Pb4SnSe3Te2 (space group R3m), -0.75% biaxial strain in the (11-20) plane
functional: GGA-PBEsol
remark: doubtful: the gap is so narrow that the bands may be crossed or inverted
calculated lowest direct bandgap: 0.132 eV

beta-oxygen
functional: r2SCAN+D3(BJ)
remark: doubtful: two programs disagree under rVV10
mean atomic volume: 18.2 Å³ per atom

In3GaTe2Se2 (space group R3m), -2.4% biaxial strain in the (0001) plane
functional: HLE17
calculated lowest direct bandgap: 0.474 eV

Cl (space group Cmce), +2.25% uniaxial strain along [100]
functional: GW (G0W0@HSE06)
remark: doubtful: the step to a band edge, which was taken from another method's bands, may not hold here
calculated band gap: 6.89 eV

Nb3TiSi2Sn2 (space group P-3m1), P-3m1 order with 20% unlike pairs
functional: M06-SX
calculated band gap: 0.00 eV

LaSi3 (space group Pm-3m)
functional: GGA-PBEsol
theoretical density: 4.846 g/cm^3
mean distance to the closest neighbouring atom: 3.001 Å
lattice parameter along the a axis: 4.245 Å
mean La-site bond distance (CN = 12): 3.001 Å

Zr4CdC2As (space group P-6m2)
functional: SevenNet-0 (machine-learned potential)
bulk modulus B: 130 GPa

A15 V3Ir (space group Pm-3n)
functional: vdW-DF3-opt2
mean atomic volume: 13.4 Å³ per atom
experiment: volume 13.70 Å³/atom (diffraction)

hexagonal lanthanum(III) oxide, -2% uniaxial strain along [11-20]
functional: LAK
strain energy per atom: 1.890 meV per atom
uniaxial normal stress (compression negative): -1.638 GPa

CeIrAl4Ga2 (space group P4/mmm)
functional: rVV10
remark: doubtful: a missing or small moment may come from starting with too little spin, or none
density of states within about 0.2 eV of the Fermi energy: 0.953 states/eV per atom

SrAuIn (space group Pnma), +1.5% biaxial strain in the (001) plane
functional: GGA-PBEsol
density of states within about 0.4 eV of the Fermi energy: 0.512 states/eV per atom
strain energy per atom: 1.946 meV per atom
mean in-plane stress σ_∥ (positive = tensile): 0.801 GPa

C14H10B2Cl4O4 (space group P-1)
functional: r2SCAN+D3(BJ)
remark: doubtful
electron effective mass: 3.37 m₀

Fe4B3 (space group C2/c), +4.5% shear strain between [001] and [010]
functional: GGA-PBEsol
density of states within about 0.4 eV of the Fermi energy: 0.691 states/eV per atom
spin polarisation in the vicinity of the Fermi level: -30.97 %
largest on-site spin moment: 1.715 μ_B
strain energy per atom: 6.670 meV per atom
tangential stress: 5.693 GPa

Na3Ca3Sb2Bi (space group P-62m)
functional: GGA-PBEsol
wavenumber of the lowest-lying optical phonon at the Brillouin zone centre (negative if imaginary): 63.58 cm^-1

Lu2ZnGe2 (space group Immm)
functional: r²SCAN
bulk modulus B: 88 GPa

Mo3GaC2 (space group P63/mmc), on the lattice of Nb3GaC2
functional: AM05
density of states within about 0.4 eV of the Fermi energy: 0.719 states/eV per atom